DFT results

Compound; Symmetry; System; lab value; Theory; Remark; Result
V2CP MAX phase; -; -; -; LAK; -; volume 11.3 Å³ per atom
hexagonal MgSrCu2; P63/mmc; -; -; PET-OMAD-S (machine-learned potential); without LO-TO splitting; highest zone-center phonon 301 cm⁻¹
Y2PdZnAl4; Amm2; -; -; DFT (PBEsol); -; "lowest optical phonon at the zone centre (negative if imaginary) 102.8 cm⁻¹; electron-phonon coupling constant λ 0.293; electrons' mean free path at 300 K 7.119 nm"
KTlPb2Cl6; R3; -; -; PET-MAD-S 1.6 (machine-learned potential); -; "elastic constant C44 7.96 GPa; Poisson's ratio (Hill average) 0.380; longitudinal speed of sound in a polycrystal 2.593 km/s; transverse speed of sound in a polycrystal 1.142 km/s; elastic Debye temperature 119.0 K"
orthorhombic In3B2As5; Imm2; -; -; r2SCAN meta-GGA; -; "density 5.677 g/cm³; mean distance to the nearest neighbour 2.272 Å; lattice constant a 3.869 Å; lattice constant b 19.40 Å; lattice constant c 5.774 Å; mean distance from In to its 4 nearest neighbours 2.611 Å"
monoclinic Cs2Be2Br5Cl; Cm; -; -; r2SCAN meta-GGA; -; formation energy -1.73 eV per atom
FeCu2Al4; I4/mmm; -; -; HSE03; -; lowest optical phonon at the zone centre (negative if imaginary) 122.4 cm⁻¹
monoclinic GaAlP2; C2/m; -; -; r2SCAN-L; -; volume 20.6 Å³ per atom
tetragonal MoNi2Zn; P4/mmm; -; -; DFT (PBEsol); -; bulk modulus 210 GPa
monoclinic CdBiS2I; C2/m; -; -; PET-OMat-S (machine-learned potential); -; "shear modulus (Hill average) 12.99 GPa; Young's modulus (Hill average) 33.18 GPa; Poisson's ratio (Hill average) 0.278; longitudinal speed of sound in a polycrystal 2.644 km/s; transverse speed of sound in a polycrystal 1.467 km/s; elastic Debye temperature 159.8 K"
orthorhombic Mg2ZnIn; Cmmm; -; -; DFT (PBEsol); -; "longitudinal speed of sound in a polycrystal 3.979 km/s; transverse speed of sound in a polycrystal 2.041 km/s; elastic Debye temperature 250.6 K"
FeIr7; Fm-3m; at 5 GPa; -; HSE06 hybrid DFT; not the ground state; volume 13.7 Å³ per atom
orthorhombic Zr4CN3; Cmmm; -; -; PET-OMAD-S (machine-learned potential); -; volume 12.0 Å³ per atom
V3Ir5; Amm2; -; -; HSE06 hybrid DFT; -; formation energy -0.58 eV per atom
cubic HfSi; Fm-3m; -; -; r2SCAN+rVV10; -; "density of states within about 0.2 eV of the Fermi level 0.242 states/eV per atom; mean Fermi velocity 4.799 10⁵ m/s"
trigonal CsAg2ScP2O8; P-3m1; -; -; SevenNet-l3i5 (machine-learned potential); -; "elastic constant C44 39.66 GPa; Poisson's ratio (Hill average) 0.286; longitudinal speed of sound in a polycrystal 5.006 km/s; transverse speed of sound in a polycrystal 2.742 km/s; elastic Debye temperature 373.6 K"
rhombohedral ScAlN2; R-3m; +3% biaxial strain in the (0001) plane, other dimensions held; -; r2SCAN meta-GGA; -; "energy relative to the unstrained cell 31.16 meV/atom; mean in-plane stress, positive in tension 16.20 GPa"
rhombohedral Ba2AgP; R-3m; -; -; PET-OMat-S+D3(BJ) (machine-learned potential); -; "lowest optical phonon at the zone centre (negative if imaginary) 56.39 cm⁻¹; mean lattice thermal conductivity at 300 K 0.983 W/(m K); lattice thermal conductivity across the c axis at 300 K 1.053 W/(m K); lattice thermal conductivity along the c axis at 300 K 0.843 W/(m K); mean lattice thermal conductivity at 300 K with a single isotope of each element 0.985 W/(m K)"
tetragonal In2BP3; I-4m2; -; -; mTASK; -; computed smallest direct gap 1.004 eV
Ge3In2S6; R3m; -; -; vdW-DF2; -; density of states within about 0.4 eV of the Fermi level 0.167 states/eV per atom
Sc2Si; P63/mmc; -; -; SevenNet-l3i5 (machine-learned potential); without LO-TO splitting; highest zone-center phonon 315 cm⁻¹
trigonal Sn2Ge7Si3; P3m1; +3% shear strain between [1-100] and [11-20]; -; SG4; -; "energy relative to the unstrained cell 2.187 meV/atom; shear stress 0.954 GPa"
rhombohedral Ga; R-3m; at 1 GPa; Ga (Cmcm) at ambient pressure: volume 18.63 Å³/atom (220 K, diffraction); HSE06 hybrid DFT; -; volume 21.8 Å³ per atom
TiRu4Al3; I4/mmm; -; -; DFT (PBEsol); -; "elastic constant C33 362.9 GPa; elastic constant C44 113.6 GPa; Poisson's ratio (Hill average) 0.289; longitudinal speed of sound in a polycrystal 6.705 km/s; transverse speed of sound in a polycrystal 3.652 km/s; elastic Debye temperature 510.3 K"
monoclinic Cu4Zr2Se3S3; Cm; -; -; DFT (PBEsol); doubtful: the gap is so narrow that the bands may be inverted; electron effective mass 0.63 electron masses
Co4As3PSeS3; R3; -; -; PET-OMat-S (machine-learned potential); -; volume 14.5 Å³ per atom
tetragonal BeZnTe2; P-4m2; +1.6% uniaxial strain along [110], other dimensions held; -; DFT (PBEsol); -; "lowest optical phonon at the zone centre (negative if imaginary) 71.89 cm⁻¹; mean electronic relative permittivity 8.231; long-wavelength refractive index (mean over directions) 2.869"
L12 Fe3Pt; Pm-3m; -3% biaxial strain in the (111) plane; -; DFT-LDA; doubtful; "energy relative to the unstrained cell 53.80 meV/atom; mean in-plane stress, positive in tension -27.92 GPa"
trigonal HfRe3S6Te2; P3m1; -; -; rVV10; without LO-TO splitting; highest zone-center phonon 370 cm⁻¹
MoPd; Pmma; -; -; r2SCAN+rVV10; -; "density of states within about 0.2 eV of the Fermi level 0.757 states/eV per atom; mean Fermi velocity 3.861 10⁵ m/s"
monoclinic Sn2S3; C2/m; -; Sn2S3 (Pnma): band gap 1.1 eV; rVV10; -; computed band gap 0.18 eV
BaAs2InS4; I222; -; -; r2SCAN meta-GGA; -; formation energy -0.76 eV per atom